We ran r2SCAN meta-GGA on AgZnIn₂ in #166 and found that its shear modulus is 12.5 GPa, its Young's modulus is 35.1 GPa, its Poisson ratio is 0.40, its density is 8.12 g/cm³, its hydrostatic bulk modulus is 58.3 GPa and its universal anisotropy index is 13.
We ran r2SCAN meta-GGA on YMg₂Au₃ in #164 and found that its shear modulus is 28.6 GPa, its Young's modulus is 77.1 GPa, its Poisson ratio is 0.35, its density is 10.2 g/cm³, its hydrostatic bulk modulus is 82.6 GPa and its universal anisotropy index is 1.1.
We ran r2SCAN meta-GGA on ZrMnP in #62 and found that its shear modulus is 111 GPa, its Young's modulus is 271 GPa, its Poisson ratio is 0.22, its density is 6.62 g/cm³, its hydrostatic bulk modulus is 159 GPa and its universal anisotropy index is 0.25.
When Cs₄Sr₃Br₁₀ in #139 is calculated with r2SCAN+rVV10, the shear modulus is 7.8 GPa, the Young's modulus is 20.3 GPa, the Poisson ratio is 0.31, the density is 3.68 g/cm³, the hydrostatic bulk modulus is 17.6 GPa and the universal anisotropy index is 3.6.
We ran r2SCAN meta-GGA on Ba8AgGa2 in C2/m and found that its shear modulus is 8.2 GPa, its Young's modulus is 20.6 GPa, its Poisson ratio is 0.25, its density is 4.56 g/cm³, its hydrostatic bulk modulus is 13.5 GPa and its universal anisotropy index is 0.59.
When Ca₂GaIrO₆ in #12 is calculated with r2SCAN meta-GGA, the shear modulus is 65.4 GPa, the Young's modulus is 175 GPa, the Poisson ratio is 0.34, the density is 6.46 g/cm³, the hydrostatic bulk modulus is 182 GPa and the universal anisotropy index is 0.48.
When Cu₂MgSe₂ in #58 is calculated with r2SCAN meta-GGA, the shear modulus is 31.1 GPa, the Young's modulus is 82.2 GPa, the Poisson ratio is 0.32, the density is 5.68 g/cm³, the hydrostatic bulk modulus is 76.0 GPa and the universal anisotropy index is 0.36.
When Sr₂La₆Cu₇FeO₂₀ in #6 is calculated with r2SCAN+U, the shear modulus is 64.7 GPa, the Young's modulus is 169 GPa, the Poisson ratio is 0.31, the density is 6.75 g/cm³, the hydrostatic bulk modulus is 146 GPa and the universal anisotropy index is 0.71.
We ran r2SCAN meta-GGA on Cr₂SiB₂ in #65 and found that its shear modulus is 169 GPa, its Young's modulus is 424 GPa, its Poisson ratio is 0.26, its density is 5.84 g/cm³, its hydrostatic bulk modulus is 290 GPa and its universal anisotropy index is 0.23.
When Ag₂ScF₆ in #58 is calculated with r2SCAN meta-GGA, the shear modulus is 9.2 GPa, the Young's modulus is 25.4 GPa, the Poisson ratio is 0.37, the density is 4.27 g/cm³, the hydrostatic bulk modulus is 22.4 GPa and the universal anisotropy index is 3.8.
We ran r2SCAN meta-GGA on LaV₆Sn₆ in #191 and found that its shear modulus is 67.4 GPa, its Young's modulus is 158 GPa, its Poisson ratio is 0.17, its density is 7.38 g/cm³, its hydrostatic bulk modulus is 77.4 GPa and its universal anisotropy index is 0.19.
We ran r2SCAN meta-GGA on V4InSnC2 in P-6m2 and found that its shear modulus is 94.7 GPa, its Young's modulus is 234 GPa, its Poisson ratio is 0.23, its density is 7.18 g/cm³, its hydrostatic bulk modulus is 146 GPa and its universal anisotropy index is 0.02.
When Pd₃Cu₂Ga₄ in #12 is calculated with r2SCAN meta-GGA, the shear modulus is 25.3 GPa, the Young's modulus is 71.4 GPa, the Poisson ratio is 0.41, the density is 9.45 g/cm³, the hydrostatic bulk modulus is 138 GPa and the universal anisotropy index is 5.6.
When La₄AsPS₂ in #10 is calculated with r2SCAN+rVV10, the shear modulus is 46.0 GPa, the Young's modulus is 116 GPa, the Poisson ratio is 0.26, the density is 5.60 g/cm³, the hydrostatic bulk modulus is 80.2 GPa and the universal anisotropy index is 1.3.
We ran r2SCAN meta-GGA on VNiRuGe in #119 and found that its shear modulus is 68.1 GPa, its Young's modulus is 186 GPa, its Poisson ratio is 0.37, its density is 9.26 g/cm³, its hydrostatic bulk modulus is 231 GPa and its universal anisotropy index is 0.89.
We ran r2SCAN meta-GGA on Y₂MgPdO₆ in #14 and found that its shear modulus is 83.7 GPa, its Young's modulus is 217 GPa, its Poisson ratio is 0.29, its density is 5.90 g/cm³, its hydrostatic bulk modulus is 175 GPa and its universal anisotropy index is 0.17.
When Ba₂AgO₃ in #71 is calculated with r2SCAN meta-GGA, the shear modulus is 39.6 GPa, the Young's modulus is 103 GPa, the Poisson ratio is 0.30, the density is 6.55 g/cm³, the hydrostatic bulk modulus is 83.2 GPa and the universal anisotropy index is 0.52.
We ran r2SCAN meta-GGA on chromium(III) nitride in #109 and found that its shear modulus is 211 GPa, its Young's modulus is 485 GPa, its Poisson ratio is 0.15, its density is 6.64 g/cm³, its hydrostatic bulk modulus is 229 GPa and its universal anisotropy index is 0.28. In experiments on CrN (Fm-3m), the Young's modulus is 400 GPa (298 K) and the Poisson's ratio is 0.22 (film). In experiments on CrN (Pnma), the bulk modulus is 262 GPa (powder, 295 K, synchrotron XRD in a diamond-anvil cell). In experiments on CrN (cubic, Fm-3m), the density is 6.14 g/cm³ (theoretical density).
When Ag₂CuGeTe₄ in #82 is calculated with r2SCAN+rVV10, the shear modulus is 12.2 GPa, the Young's modulus is 34.1 GPa, the Poisson ratio is 0.39, the density is 6.21 g/cm³, the hydrostatic bulk modulus is 52.7 GPa and the universal anisotropy index is 1.1.
We ran r2SCAN meta-GGA on ZrIrAl in #189 and found that its shear modulus is 47.7 GPa, its Young's modulus is 131 GPa, its Poisson ratio is 0.38, its density is 9.91 g/cm³, its hydrostatic bulk modulus is 177 GPa and its universal anisotropy index is 4.2.
When V3W4Mo4 in C2/m is calculated with r2SCAN meta-GGA, the shear modulus is 117 GPa, the Young's modulus is 308 GPa, the Poisson ratio is 0.31, the density is 12.7 g/cm³, the hydrostatic bulk modulus is 271 GPa and the universal anisotropy index is 0.23.
When MnAl₂SeS₃ in #1 is calculated with r2SCAN meta-GGA, the shear modulus is 23.4 GPa, the Young's modulus is 59.6 GPa, the Poisson ratio is 0.27, the density is 2.98 g/cm³, the hydrostatic bulk modulus is 43.3 GPa and the universal anisotropy index is 1.2.
We ran r2SCAN meta-GGA on AuIn₆Ge₂ in #189 and found that its shear modulus is 7.8 GPa, its Young's modulus is 22.4 GPa, its Poisson ratio is 0.43, its density is 8.07 g/cm³, its hydrostatic bulk modulus is 56.3 GPa and its universal anisotropy index is 5.8.
We ran r2SCAN meta-GGA on Ca₃Cr₃N₅ in #2 and found that its shear modulus is 43.6 GPa, its Young's modulus is 116 GPa, its Poisson ratio is 0.33, its density is 3.93 g/cm³, its hydrostatic bulk modulus is 111 GPa and its universal anisotropy index is 2.0.
When ordered Sr₁.₂₅Ca₀.₇₅Si in #6 is calculated with r2SCAN meta-GGA, the shear modulus is 23.1 GPa, the Young's modulus is 56.8 GPa, the Poisson ratio is 0.23, the density is 2.99 g/cm³, the hydrostatic bulk modulus is 35.3 GPa and the universal anisotropy index is 0.17.
We ran r2SCAN meta-GGA on SrVSbO₆ in #163 and found that its shear modulus is 43.6 GPa, its Young's modulus is 115 GPa, its Poisson ratio is 0.32, its density is 4.80 g/cm³, its hydrostatic bulk modulus is 92.7 GPa and its universal anisotropy index is 1.7.
When Ag4CoF7 in P-1 is calculated with r2SCAN+U, the shear modulus is 11.8 GPa, the Young's modulus is 32.7 GPa, the Poisson ratio is 0.39, the density is 6.24 g/cm³, the hydrostatic bulk modulus is 41.5 GPa and the universal anisotropy index is 3.8.
We ran r2SCAN meta-GGA on Sr₂Mn₃Sb₂O₂ in #139 and found that its shear modulus is 40.7 GPa, its Young's modulus is 99.6 GPa, its Poisson ratio is 0.22, its density is 5.70 g/cm³, its hydrostatic bulk modulus is 58.3 GPa and its universal anisotropy index is 0.24.
When FeRh2Pt in P4/mmm is calculated with r2SCAN meta-GGA, the shear modulus is 126 GPa, the Young's modulus is 324 GPa, the Poisson ratio is 0.28, the density is 13.7 g/cm³, the hydrostatic bulk modulus is 248 GPa and the universal anisotropy index is 0.59.
We ran r2SCAN+rVV10 on SrAsS₃ in #14 and found that its shear modulus is 16.8 GPa, its Young's modulus is 43.1 GPa, its Poisson ratio is 0.28, its density is 3.45 g/cm³, its hydrostatic bulk modulus is 33.1 GPa and its universal anisotropy index is 0.46.
We ran r2SCAN+U on magnesium manganese(III) oxide in #141 and found that its shear modulus is 61.4 GPa, its Young's modulus is 161 GPa, its Poisson ratio is 0.31, its density is 4.30 g/cm³, its hydrostatic bulk modulus is 141 GPa and its universal anisotropy index is 1.1. Experiment gives MgMn2O4 (tetragonal spinel, I41/amd) a bulk modulus of 156 GPa (high-pressure synchrotron powder XRD).
When Sc2Si in P-62m is calculated with r2SCAN meta-GGA, the shear modulus is 52.9 GPa, the Young's modulus is 132 GPa, the Poisson ratio is 0.24, the density is 3.21 g/cm³, the hydrostatic bulk modulus is 85.0 GPa and the universal anisotropy index is 0.36.